| Formula | Space group | Case | experimental value | Functional | Result |
|---|---|---|---|---|---|
| La2O3 | P6/mmm | +1% (0001) biaxial strain | unstrained La2O3 (Ia-3): volume 18.62 Å³/atom (diffraction) | r²SCAN | atomic volume 23.2 Å³ per atom |
| SiGe | P3m1 | under uniaxial strain of -2% in the [0001] direction | - | Tersoff (force field) | atomic volume 21.0 Å³ per atom |
| BiSeBr | Pnma | -1.6% uniaxial strain along [100] | - | PBE+D3(BJ) | atomic volume 29.2 Å³ per atom |
| InTe | P6_3/mmc | - | InTe (I4/mcm): density 6.29 g/cm³ (298 K) | PBE+D3(BJ) | calculated density 5.750 g/cc; mean nearest-neighbour distance 2.814 angstrom; lattice parameter a 4.296 angstrom; c-axis length 17.52 angstrom; avg. NN distance at the Te site (3 neighbors) 2.850 angstrom |
| Mo5Ni | P-6m2 | - | - | PBE | near-Fermi-level density of states (DOS, window half-width ≈ 0.2 eV) 1.158 states/eV per atom |
| CrB-type CaSi | Cmcm | - | - | PBE | near-Fermi-level density of states (DOS, window half-width ≈ 0.2 eV) 0.450 states/eV per atom; ⟨vF⟩ 3.730 10⁵ m/s |
| WHfCSi | R3m | constrained to the WTiCSi lattice | - | r²SCAN | near-Fermi-level density of states (DOS, window half-width ≈ 0.2 eV) 0.477 states/eV per atom; ⟨vF⟩ 4.270 10⁵ m/s |
| Ni4Si3Ge | Pm | -3.6% (010) biaxial strain | - | r²SCAN | atomic volume 12.0 Å³ per atom |
| Sn2GePb | I212121 | - | - | PET-OMat-S (machine-learned potential) | bulk modulus 35 GPa |
| MoTe2 | - | sheet | - | PBE0@PBE | VBM depth below vacuum 5.31 eV |
| Ge5Si7 | P3m1 | - | - | PBEsol | atomic volume 21.2 Å³ per atom |
| K2NiF4-type Sr2TiO4 | - | at a pressure of 8 GPa | Sr2TiO4 (I4/mmm) at ambient pressure: density 4.7 g/cm³; Sr2TiO4 (tetragonal layered perovskite, I4/mmm) at ambient pressure: a = 3.876, c = 12.561 Å (powder, from SrCO3 + TiO(OH)2, annealed 1100 C, X-ray diffraction) | r²SCAN | lattice parameter a 3.828 angstrom; c-axis length 12.40 angstrom; calculated density 5.245 g/cc; mean nearest-neighbour distance 2.075 angstrom; shortest center-to-vertex distance in the O coordination polyhedron 1.914 angstrom; longest O–neighbour distance in the first coordination sphere 1.977 angstrom |
| FeNbS4 | P-6m2 | - | - | PBE+D3(BJ) | near-Fermi-level density of states (DOS, window half-width ≈ 0.2 eV) 0.671 states/eV per atom; spin polarization ratio near the Fermi energy -15.60 %; largest local spin magnetic moment μ_spin 1.503 μ_B |
| CoGe | R-3m | +1% biaxial strain in the (11-20) plane, other dimensions held | - | PET-OMat-S (machine-learned potential) | strain energy per atom 2.813 meV per atom; avg. in-plane stress (+ = tension) 3.395 GPa |
| PbHgSe2 | R3m | - | - | HSE06@PBE | theoretical band gap 1.00 eV |
| Pb2SeSO6 | Pm | -2% biaxial strain in the (010) plane | - | PBEsol | theoretical band gap 2.93 eV |